W (Fm-3m)
functional: revTPSS
remark: doubtful: the cell is unstable against strain in DFT
elastic constant C11: 79.58 GPa
elastic constant C12: 422.1 GPa
elastic constant C44: -141.4 GPa

rhombohedral WHfC2 (R-3m)
functional: LDA
density of states within about 0.2 eV of the Fermi level: 0.284 states/eV per atom
mean Fermi velocity: 5.985 10⁵ m/s

orthorhombic HfSi3O8 (C222)
functional: MACE-MPA-0 (machine-learned potential)
formation energy: -2.87 eV per atom

B20 CoSi (P213)
functional: PBEsol
bulk modulus: 242 GPa
observed: bulk modulus = 207 GPa

hexagonal CdPbSSe (P63mc), -2.25% uniaxial deformation along [0001]
functional: PET-OMat-S (machine-learned potential)
energy relative to the unstrained cell: 2.715 meV/atom
uniaxial stress, positive in tension: -1.308 GPa

PtIn2 (Fm-3m)
functional: rSCAN
density of states within about 0.2 eV of the Fermi level: 0.362 states/eV per atom
mean Fermi velocity: 12.00 10⁵ m/s

trigonal AlGaNAs (P3m1), +1.2% uniaxial deformation along [11-20]
functional: RPBE
density of states within about 0.2 eV of the Fermi level: 0.094 states/eV per atom

cinnabar-type HgSe (P3221)
functional: GW (G0W0 from PBE)
calculated smallest direct gap: 1.734 eV
observed: HgSe (F-43m): band gap = 0.0 eV (zero-gap material)

monoclinic GeSi2N4 (Cc), biaxially strained by -1% in the (001) plane
functional: HSE06@PBE
calculated band gap: 4.93 eV

monoclinic In3Y2BN6 (Cm)
functional: r2SCAN
mean distance from the B site to its 6 nearest neighbours: 2.330 Å

trigonal Zn3Hg5S7Se (P3m1)
functional: Stillinger-Weber (force field)
lowest optical phonon at the zone centre (negative if imaginary): 22.29 cm⁻¹

Sc2PbS4 (Pnma)
functional: PBEsol
volume: 21.0 Å³ per atom
observed: volume = 21.40 Å³/atom (diffraction)

fluorite CaF2, biaxially strained by -0.5% in the (001) plane
functional: PET-MAD-S 1.6+D3(BJ) (machine-learned potential)
energy relative to the unstrained cell: 0.364 meV/atom
mean in-plane stress, positive in tension: -0.861 GPa

monoclinic Pd3PtGe2Si2 (Pm)
functional: PBEsol
lattice constant a: 5.620 Å
lattice constant b: 3.561 Å
lattice constant c: 6.110 Å
density: 9.721 g/cm³
mean distance to the nearest neighbour: 2.450 Å
β of the conventional cell: 90.23 °

trigonal ordered Sn0.5Ge0.5Se2 (P-3m1), -2.4% uniaxial deformation along [0001]
functional: LDA
volume: 22.6 Å³ per atom

Ta2Mo2S7Se (P3m1), +1.5% biaxial strain in the (0001) plane
functional: LDA
remark: doubtful
density of states within about 0.4 eV of the Fermi level: 0.336 states/eV per atom

orthorhombic CuNiV (Imm2), +3% [001] uniaxial strain, lateral dimensions fixed
functional: r2SCAN
density of states at the Fermi level: 0.631 states/eV per atom
mean Fermi velocity: 3.703 10⁵ m/s

In3AsSb2 (I-4m2)
functional: PBE+D3
remark: doubtful
shear modulus (Hill average): 20.41 GPa
Young's modulus (Hill average): 53.04 GPa
elastic constant C11: 75.84 GPa
elastic constant C12: 21.82 GPa
elastic constant C13: 34.90 GPa
elastic constant C33: 61.42 GPa

monoclinic AlGa4InN6 (Cm)
functional: LDA
shortest distance from In to its first shell of neighbours: 2.082 Å
longest distance from In to its first shell of neighbours: 2.105 Å

monoclinic Ni2Pd2SiGe3 (Pm)
functional: AM05
remark: doubtful: it includes the strain energy of another functional's geometry
formation energy: -0.47 eV per atom

trigonal GaAuSe2 (P3m1)
functional: LDA
density of states within about 0.2 eV of the Fermi level: 0.330 states/eV per atom
mean Fermi velocity: 3.144 10⁵ m/s

TiTaSi4 (F222)
functional: PET-OMat-S (machine-learned potential)
volume: 14.4 Å³ per atom

Co3NiSi8 (R-3m), -0.5% uniaxial strain along [11-20]
functional: GFN1-xTB (tight binding)
volume: 13.9 Å³ per atom

hexagonal NiCsI3 (P63/mmc)
functional: LDA
mean electron effective mass: 1.41 electron masses

trigonal ZnCdMgS3 (P3m1)
functional: PBE
volume: 23.1 Å³ per atom

tetragonal BiLaNaI (P4/mmm)
functional: MACE-MPA-0 (machine-learned potential)
volume: 36.0 Å³ per atom

cubic Ga3Lu (Pm-3m)
functional: PBE
bulk modulus: 69 GPa

cubic SnMg2
functional: PET-OMAD-S (machine-learned potential)
volume: 25.5 Å³ per atom
observed: volume = 25.73 Å³/atom (diffraction)

orthorhombic AgIrRu2 (Pmm2), biaxially strained by -0.5% in the (001) plane
functional: PET-OMAD-S (machine-learned potential)
energy relative to the unstrained cell: 0.974 meV/atom
mean in-plane stress, positive in tension: -2.225 GPa

cubic Hg9Fe2Mn2 (I-43m)
functional: PBE
largest spin moment on one atom: 3.380 μB

cubic ordered AlSb0.25As0.75 (P-43m)
functional: SCAN
elastic constant C44: 52.95 GPa
Poisson's ratio (Hill average): 0.256
Vickers hardness (empirical estimate): 6.239 GPa
longitudinal speed of sound in a polycrystal: 5.699 km/s
transverse speed of sound in a polycrystal: 3.266 km/s
elastic Debye temperature: 372.7 K

Bi (P4/nmm)
functional: r2SCAN
remark: doubtful
volume: 34.4 Å³ per atom
observed: Bi (R-3m): volume = 35.38 Å³/atom (diffraction)